Computed values

Q: What does TPSS give for cubic HgSO₄ in F4̄3m?
A: The CBM effective mass is 0.44 m0.

Task: estimate the DFT (PBEsol) result for alpha-PbO2-type SnO₂ (biaxial ε∥ = -1%, (010) plane).
Answer: energy difference ΔE with respect to the unstrained lattice 2.446 meV/atom and ⟨σ∥⟩ (tension positive) -3.025 GPa

Task: estimate the DFT (r2SCAN) result for B2 RuSi (at a pressure of 4.5 GPa).
Answer: density of states N(E) averaged over approximately EF ± 0.2 eV 0.107 states/eV per atom and relative enthalpy ΔH vs. the P213 polymorph -7.07 meV/atom

Task: estimate the DFT (PBE) result for VCoSn in P-62c.
Answer: maximum local spin moment 0.050 μ_B

Q: What does WC give for orthorhombic TlCdI₃ in Cmcm?
A: The atomic volume is 36 A^3/atom.

Task: estimate the LAK result for rhombohedral Ag₂SnWO₆ in R3̄ (remark: doubtful).
Answer: CBM effective mass 0.84 m0

Q: What does DFT (LDA) give for trigonal CaZrO₃ in P3m1 (biaxial ε∥ = -2%, (0001) plane)?
A: The lattice strain perpendicular to the (0001) planes is 2.228 %.

Q: What does vdW-DF-cx give for hcp Tc?
A: The atomic volume is 14 A^3/atom.
Experiment gives Tc (P63/mmc) a volume of 14.30 Å³/atom (diffraction).

Task: estimate the MEAM (force field) result for osbornite (TiN) (biaxial ε∥ = +3.6%, (001) plane).
Answer: lowest zone-centre optic mode frequency (negative when imaginary) 357.5 cm-1

Task: estimate the LAK result for cubic Se in Pm3̄m (remark: doubtful: it includes the strain energy of another functional's geometry).
Answer: ΔE relative to C2/m 44.67 meV/atom

Q: What does GFN1-xTB (tight binding) give for orthorhombic B₃PAs₂ in Imm2 (biaxial ε∥ = +2.4%, (100) plane)?
A: The energy difference ΔE with respect to the unstrained lattice is 16.83 meV/atom and the ⟨σ∥⟩ (tension positive) is 8.481 GPa.

Q: What does DFT (PBEsol) give for trigonal In₄YSc₃N₈ in P3m1 (biaxial ε∥ = -1%, (112̄0) plane)?
A: The mh* (harmonic average over directions) is 3.758 m0, the energy difference ΔE with respect to the unstrained lattice is 1.515 meV/atom and the ⟨σ∥⟩ (tension positive) is -1.467 GPa.